CHf2N3Ti2 [R3m], Zr_Hf (next to 6 N), x_Zr = 12.5% / DFT-PBE / density of states within about 0.4 eV of the Fermi level: 0.336 states/eV per atom
ordered Ge2.5Si0.5N4 [I-4] / DFT-r2SCAN / lattice constant a: 6.770 Å / lattice constant c: 6.713 Å
ordered In0.75Al0.25P0.75As0.25 [P3m1], Si_P (next to 1 Al and 3 In), x_Si = 16.7% / DFT-r2SCAN (remark: doubtful) / net spin moment of the cell: 0.371 μB / largest spin moment on one atom: 0.098 μB
zinc-blende cadmium monosulfide, (110) surface, d_slab = 4.2 Å / DFT (LDA) / ionization energy: 6.0 eV; vs lab value: CdS (phase not stated): ionisation energy 6.7 eV (single crystal, (110) face, 1x1 surface)
ordered In0.25Ga0.75Se [P3m1], Pb_Ga (site 3 of 3), 1 in every 12 substituted / PBE+D3(BJ) / lattice constant a: 3.883 Å / lattice constant c: 16.06 Å / mean distance from the doped site to its 4 nearest neighbours: 2.771 Å / change in volume per atom: 2.267 %
fcc titanium, (110) surface, d_slab = 22.9 Å / MEAM (force field) / surface energy: 2.3 J/m2; vs lab value: Ti (phase not stated): mean surface energy 1.7 J/m² (high temperature, printed temperature unit doubtful)
RbKS3 (rubidium potassium sulfide) [Cmc2_1], (100) surface, d_slab = 11.0 Å / DFT-PBEsol / electron affinity: 3.2 eV
intermetallic Nb2Mo3 [C2/m], (100) surface, d_slab = 19.4 Å / DFT-r2SCAN / mean distance to the nearest neighbour: 2.676 Å / distance between the film's outermost nuclei: 17.87 Å / shortest distance between two atoms: 2.528 Å
HfO6PbSrTi [I-4] / DFT-PBEsol (remark: doubtful: it includes the strain energy of another functional's geometry) / formation energy: -2.9 eV/atom
NiFe [C2/m], (100) surface, 4.1 Å film / DFT-PBE / work function: 4.8 eV
alpha-tellurium(IV) oxide, (001) surface, d_slab = 5.6 Å / DFT-PBEsol / calculated smallest direct gap: 1.252 eV; vs lab value: bulk TeO2 (alpha-TeO2 (paratellurite), P41212): smallest direct gap 3.79 eV (powder, diffuse reflectance spectroscopy)
magnesium monoxide (MgO), (001) surface, d_slab = 6.3 Å / vdW-DF-cx / surface energy: 1.3 J/m2; vs lab value: surface energy 1.2 J/m² ((001) face, extrapolated to 0 K, cleavage or contact angle)
ordered Ga0.25Sc0.75N [Pmmm], O_N (site 1 of 3), x_O = 6.25% / DFT-PBEsol / lattice constant a: 3.123 Å / lattice constant b: 4.452 Å / lattice constant c: 6.200 Å / mean distance from the doped site to its 6 nearest neighbours: 2.256 Å / change in volume per atom: -0.333 %
Pt3Se2Te4 [Cm] / DFT-PBE / lattice constant a: 12.72 Å / lattice constant b: 3.996 Å / lattice constant c: 8.789 Å / β of the conventional cell: 95.26 °
Zr2AlN (zirconium aluminum nitride) [P6_3/mmc] / DFT (LDA) / density of states within about 0.4 eV of the Fermi level: 0.383 states/eV per atom
hexagonal molybdenum monophosphide / DFT-PBEsol / lattice constant a: 3.209 Å / lattice constant c: 3.172 Å / density: 7.450 g/cm³ / mean distance to the nearest neighbour: 2.439 Å / shortest distance between two atoms: 2.439 Å; vs lab value: a = 3.23 Å (hP2), density 7.2 g/cm³ (X-ray)
orthorhombic copper diselenide, (010) surface, d_slab = 15.3 Å / DFT-PBEsol / work function: 5.0 eV
copper indium ditelluride (CuInTe2) [I-42d], (110) surface, d_slab = 4.5 Å / DFT-PBEsol (remark: doubtful: it includes the strain energy of another functional's geometry) / surface energy: 0.4 J/m2
hcp indium metal / DFT-PBEsol / density of states within about 0.2 eV of the Fermi level: 0.456 states/eV per atom / mean Fermi velocity: 13.79 10⁵ m/s
cobalt metal (Co), slab model of the (110) surface, thickness ≈ 8 Å, Ir substituted for the outermost Co / DFT-PBE / net magnetic moment: 1.3 μB/atom
intermetallic TiMo [C2/m], (110) surface, d_slab = 9.8 Å / DFT-PBE / calculated band gap: 0.0 eV
rock-salt thorium monosulphide, (110) surface, d_slab = 4.0 Å / DFT-r2SCAN / work function: 3.0 eV; vs lab value: ThS (Fm-3m): work function 3.4 eV (Richardson constant 100 A/cm2K2)
α-titanium nitride iodide [Pmmn], two-dimensional (2D) nanosheet, thickness of 2 layers / PBE+D3(BJ) / cleavage energy: 0.3 J/m2
ordered W0.5Mo0.5SeTe [P-6m2], neutral V_Se, 24-atom simulation cell, with respect to the elemental phases / DFT (LDA) (remark: doubtful: it includes the strain energy of another functional's geometry) / formation energy: 3.9 eV
BiIn2Sb [P2_1/m], (010) surface, d_slab = 9.7 Å / DFT (LDA) (remark: doubtful: it includes the strain energy of another functional's geometry) / surface energy: 0.5 J/m2
ScGaAl2N4 [P3m1], Si substituting for Al (site 1 of 2), 1 in 8 / DFT-PBEsol / substitution energy: 1.7 eV
Si2CO2 [I-4m2] / HSE06@PBE / calculated band gap: 4.0 eV
ordered InSe0.5S0.5 [R3m] / PET-MAD-S 1.6+D3(BJ) (machine-learned potential) / bulk modulus: 31 GPa
ordered Sn0.5Ge0.5Se0.5Te0.5 [R3m] / DFT-PBEsol / lowest optical phonon at the zone centre (negative if imaginary): 71.16 cm⁻¹
gamma-GaSe [R3m] / PBE+D3(BJ) / lattice constant a: 3.774 Å / lattice constant c: 23.70 Å / density: 5.069 g/cm³ / mean distance to the nearest neighbour: 2.459 Å / mean spacing of the layers: 7.899 Å; vs lab value: a = 3.755, c = 23.92 Å (γ); GaSe (phase not stated): density 5.03 g/cm³ (298 K)
α-GeTe [R3m], (11-20) surface, 8.5 Å film / DFT-PBE / surface energy: 0.2 J/m2
MgSiO3 [R32], neutral Mg-on-Si antisite, 40-atom cell, from the pure elements / DFT-PBE / formation energy: 4.2 eV